Simulation summary

When orthorhombic InBiTe (Pnma, No. 62) is calculated with derived from AMSET without the carriers' screening of phonons (r2SCAN's bands fitted to HSE06's, with spin-orbit coupling), and from the phonons' Boltzmann equation (r2SCAN+rVV10), the peak n-type ZT at 300 K with the calculated lattice thermal conductivity is 0.163. We ran r²SCAN on tetragonal Al2Mn (I4/mmm, No. 139) and found that its spectral width of the hyperbolic region is 0.25 eV, its C*_ab is 10, its perceptual lightness L* is 73.9, its CIELAB red–green component is 4, its CIELAB b* is -9 and its smallest eigenvalue of the plasma frequency tensor is 2.00 eV. We ran r²SCAN on Zn2TiO4 (Imma) and found that its shear modulus μ is 65 GPa and its Young's modulus (Y) is 174 GPa. When orthorhombic SnAu2BaS4 (I222, No. 23) is calculated with r2SCAN+rVV10, the heat of formation is -0.9 eV atom⁻¹. We ran HSE on cubic ordered Hg0.75Cd0.25Te (P-43m, No. 215) (temperature: 300) and found that its HSE06 lattice thermal conductivity κ_lat in the c direction at 300 K from the phonon Boltzmann equation is 1.10 W m-1 K-1. When rhombohedral ZrHfN2 (R-3m, No. 166) (spin-orbit: if heavy) is calculated with Eliashberg theory (on r2SCAN's linear response, with PBEsol's spin-orbit correction), the superconducting transition temperature from isotropic Eliashberg theory is 12.7 K, the r2SCAN superconducting critical temperature from the anisotropic Eliashberg equations with any spin–orbit coupling (SOC) correction applied is 13.5 K, the electron-phonon coupling parameter λ_el-ph is 0.87, the logarithmic moment ω_log of the Eliashberg spectral function at the r2SCAN level, after any spin-orbit correction is 25.8 meV, the electronic heat capacity coefficient calculated with r2SCAN, after any correction for spin-orbit interaction is 5.48 mJ/(mol K²) and the London magnetic penetration depth of the defect-free crystal (r2SCAN plus any SOC correction) is 35 nm. When tetragonal ordered AgIn0.5Al0.5Se2 (I-4, No. 82) (temperature: 600, bands: hse06, carriers: holes, doping: 19) is calculated with perturbation theory (r2SCAN), the AMSET input high-frequency relative permittivity is 7.0. When Sc4BS3 (Cmmm) is calculated with linear response in r2SCAN, the electron-phonon coupling parameter λ_el-ph is 0.22. When Cu2MgIn2S5 (Cm) is calculated with vdW-DF-cx, the net magnetic moment μ is 0.0 μB/atom. We ran r²SCAN on a (110)-oriented tetragonal BeGeP2 surface (I-42d, No. 122) and found that its ionization potential (IP) is 5.6 eV. We ran the bands' velocities (r2SCAN, with PBEsol's spin-orbit correction) on monoclinic In3Te2Se2 (C2/m, No. 12) and found that its plasma frequency (r2SCAN, with any SOC correction) is 3.32 eV. When orthorhombic Zn2ZrGe2 (Cmcm, No. 63) is calculated with r2SCAN+rVV10, the calculated band gap E_g is 0.0 eV. When wurtzite zinc oxide (P63mc, No. 186) is calculated with HSE, the average volume per atom is 12 Å³ per atom. When it is measured, the volume is 11.90 Å³/atom (293 K, diffraction). When tetragonal ZnAl2Se4 (zinc aluminum selenide) (I-4, No. 82) is calculated with DD-r2SCANH with spin-orbit coupling, the DD-r²SCANH direct–fundamental gap difference E_g,dir − E_g is 0.00 eV. When BaMg2S3 (Immm) is calculated with r²SCAN, the heat of formation is -1.9 eV atom⁻¹. When tetragonal MgB2 (magnesium diboride) (I41/amd, No. 141) is calculated with r2SCAN+rVV10, the average volume per atom is 9 Å³ per atom. In the lab, MgB2 (P6/mmm) shows a volume of 9.68 Å³/atom (diffraction). We ran r²SCAN on the (111) surface of CsGaO2 (Fd-3m) and found that its ionization potential (IP) is 3.4 eV. When monoclinic CaTlCsO3 (C2/c, No. 15) is calculated with r²SCAN, the net magnetic moment μ is 0.0 μB/atom. We ran HSE on ferroelectric lithium tantalate (R3c, No. 161) (remark: without LO-TO splitting) and found that its ω_max(Γ) is 933 1/cm. When trigonal Nb3SBr4Cl3 (P3m1, No. 156) is calculated with r2SCAN+rVV10, the average volume per atom is 24 Å³ per atom. When monoclinic TiKPSe5 (C2/m, No. 12) is calculated with phonons at Γ and the response to a field (r2SCAN+rVV10), the total (electronic + ionic) dielectric constant passed to AMSET is 12.5 and the effective phonon energy for polar optical scattering is 18 meV. We ran HSE06, on the structure from r2SCAN+rVV10, of the electrons alone, at long wavelengths on orthorhombic GeTe (germanium telluride) (Pnma, No. 62) and found that its birefringence Δn calculated with HSE06 is 0.973 and its n (HSE06) is 4.105. In the lab, GeTe (R3m) shows a refractive index of 6. We ran HSE on Mg4CdTe5 (P3m1) and found that its net magnetic moment μ is 0.0 μB/atom. We ran r²SCAN on cubic Zr3SiO8 (P-43m, No. 215) and found that its lattice contribution to the thermal conductivity along a at 300 K (Boltzmann transport, r2SCAN functional) is 7.43 W m-1 K-1, its κ_L along b at 300 K (r2SCAN, phonon BTE) is 7.43 W m-1 K-1, its κ_ph ∥ c (300 K, BTE, r2SCAN) is 7.43 W m-1 K-1, its mean free path above which phonons carry half of the heat at 300 K (Boltzmann transport, r²SCAN) is 29.4 nm, its κ_L (avg., isotopically pure, 300 K, r2SCAN-BTE) is 7.50 W m-1 K-1 and its four-phonon scattering fraction for heat-carrying modes at 300 K from the Boltzmann transport equation with r2SCAN is 6.1 %.